First-principles data

* Rb2K3AgO2Te (space group Pmm2), +2% biaxial strain in the (100) plane: PBEsol cell volume per atom 31.7 Å3/atom
* AuSCl (space group P$\bar{1}$): PET-OMat-S+D3(BJ) (machine-learned potential) formation energy per atom -0.31 eV/atom
* MnCo$_5$Sb (space group P4/mmm): MACE-MPA-0 (machine-learned potential) softest optical mode frequency at q = 0 (negative if unstable) 91.06 cm⁻¹
* BeZnSnPbSb$_4$ (space group I$\bar{4}$): r2SCAN+SOC calculated E$_{gap}$ 0.00 eV
* CsRbH$_4$N$_2$ (space group Pm): optB86b-vdW calculated E$_{gap}$ 1.98 eV
* ZnCN$_2$ (space group R$\bar{3}$m): rVV10 (remark: doubtful) electron effective mass m* 0.63 mₑ
* Sc$_2$AsSe (space group P4/mmm): MACE-MPA-0 (machine-learned potential) bulk modulus K 82 GPa
* ZrNi2Si2 (space group I4/mmm): PBEsol cell volume per atom 13.4 Å3/atom; vs measured: volume = 13.61 Å³/atom (diffraction)
* Sc2SnO (space group R-3m): PBEsol DOS within ~0.2 eV of E$_F$ 0.474 states/eV per atom, avg. Fermi velocity v$_F$ 4.992 10⁵ m/s, Hill-averaged shear modulus G$_H$ 57.93 GPa, VRH Young's modulus 148.3 GPa, C$_{11}$ 193.7 GPa, C$_{12}$ 66.47 GPa
* Zn3Hg3Se5Te (space group P3m1): LDA formation energy per atom -0.37 eV/atom
* NbCoSi (space group F$\bar{4}$3m): PBEsol bulk modulus K 210 GPa
* LiTiRhSn (space group F$\bar{4}$3m): GW (G0W0@PBEsol) calculated E$_{gap}$ 1.35 eV